* InZn2Zr (P4/mmm): PBE compression modulus 90 GPa
* ScZrVMn (Pmmm): SevenNet-l3i5 (machine-learned potential) (remark: not the ground state) compression modulus 107 GPa
* MoNb (Pm-3m): PBEsol compression modulus 233 GPa
* AlGa2P2Sb (P3m1), in the Ga2AlAs2Sb lattice: PET-OMat-S (machine-learned potential) compression modulus 42 GPa
* B2 AlIr (Pm-3m): LDA compression modulus 260 GPa
* FeNiO6Sc2 (R3): PET-OMat-S (machine-learned potential) compression modulus 152 GPa
* GeO8SiZn4 (I-4): MACE-MPA-0 (machine-learned potential) compression modulus 123 GPa
* zinc-blende gallium monophosphide: PET-OMat-S+D3(BJ) (machine-learned potential) compression modulus 82 GPa; vs lab value: bulk modulus 89 GPa (cubic)
* Y2GeSiO7 (Cm): SevenNet-l3i5 (machine-learned potential) compression modulus 129 GPa
* Co (cobalt metal) (Fm-3m): PBE compression modulus 213 GPa; vs lab value: bulk modulus 182 GPa (300 K)
* hexagonal niobium diboride: r2SCAN compression modulus 296 GPa
* AlInO3 (R3c): r2SCAN compression modulus 191 GPa
* Cd5HgS5Se (P31m): r2SCAN compression modulus 58 GPa
* Al2BiO6Ti (R3): SevenNet-0 (machine-learned potential) compression modulus 152 GPa
* NNbO3Zr (P21): PBEsol compression modulus 220 GPa
* AgBi2LiO6 (R3): MACE-MPA-0 (machine-learned potential) compression modulus 86 GPa